Simulation summary

Task: estimate the r2SCAN+rVV10 result for Co2CuHO4 in R-3m.
Answer: net spin moment 0.00 μB/atom

Q: What does HSE06 give for AsTeI in P3m1?
A: The calculated electronic band gap is 1.43 eV.

Task: estimate the r2SCAN+rVV10 result for IrSeI in Pnma.
Answer: volumetric mass density 8.83 g/cm^3, ΔE vs. competing phases 104 meV per atom and cohesive energy 4.11 eV/atom

Q: What does HSE06 give for LiNdS2 in I41/amd (remark: 4f levels left out)?
A: The calculated electronic band gap is 2.73 eV.

Q: What does r2SCAN give for SrAu3Ge in P4/nmm?
A: The net spin moment is 0.00 μB/atom.

Task: estimate the PBE result for H6Si2O in Imm2.
Answer: calculated electronic band gap 4.99 eV

Q: What does r2SCAN+rVV10 give for AuKLu2O4 in P-3m1?
A: The volumetric mass density is 8.88 g/cm^3, the ΔE vs. competing phases is 58 meV per atom and the cohesive energy is 5.92 eV/atom.

Task: estimate the r2SCAN+U result for AgCsF6Ni in Imma.
Answer: formation energy from the elements -2.04 eV/atom

Task: estimate the r2SCAN+rVV10 result for GeHSi2 in P-3m1.
Answer: mean atomic volume 18.5 Å³ per atom

Task: estimate the r2SCAN result for EuGeNi in P21/c.
Answer: elastic shear modulus 28 GPa and tensile modulus 74 GPa

Q: What does PBE give for Mn2O6Sn in P42/mnm?
A: The formation energy from the elements is -1.60 eV/atom.

Q: What does HSE06 give for C2KN3 in P1?
A: The calculated electronic band gap is 4.05 eV.

In experiments on Rb2Bi2(SeO3)3F2 (Cm), the volume is 16.72 Å³/atom (293 K, diffraction).
Task: estimate the r2SCAN+rVV10 result for Rb2Bi2(SeO3)3F2 in Cm.
Answer: mean atomic volume 16.4 Å³ per atom

Task: estimate the r2SCAN result for F6K2Np in P-62m.
Answer: net spin moment 0.00 μB/atom

Q: What does r2SCAN give for HfK2S3 in Fddd?
A: The mean atomic volume is 24.6 Å³ per atom.

In the lab, ClKO4 (Pnma) shows a formation enthalpy of -432.75 kJ/mol, or -0.74753 eV/atom (298 K).
Q: What does HSE06 give for ClKO4 in F-43m?
A: The formation energy from the elements is -0.59 eV/atom.